Simulation summary

## MgZr4Ag (P4/mmm)
PBEsol results
calculated band gap: 0.0 eV

## ordered Mg0.25Cd0.75S (P3m1)
evGW0@r2SCAN results
calculated band gap: 2.8 eV

## Al2Se2Te (I41md), -3% uniaxial deformation along [100]
HSE06 results
calculated band gap: 3.2 eV

## MoTa2V3C3 (P3m1)
PBEsol results
calculated band gap: 0.0 eV

## Bi12SnO20 (I23), -1.2% uniaxial strain along [111]
LDA results
calculated band gap: 2.2 eV
experiment: unstrained Bi12SnO20 (I23): band gap = 2.86 eV (powder, 295 K, diffuse reflectance)

## Ca4As2HBr (R-3m)
HSE06 results
calculated band gap: 2.1 eV

## CsCl-type cesium auride (Pm-3m)
LDA results
calculated band gap: 0.9 eV
experiment: optical gap = 2.6 eV (CsCl type, 298 K)

## ZnGeN2 (I-42d)
HSE06 results
calculated band gap: 3.0 eV
experiment: ZnGeN2 (beta-NaFeO2-type orthorhombic, Pna21): band gap = 3.4 eV (powder, UV-vis diffuse reflectance)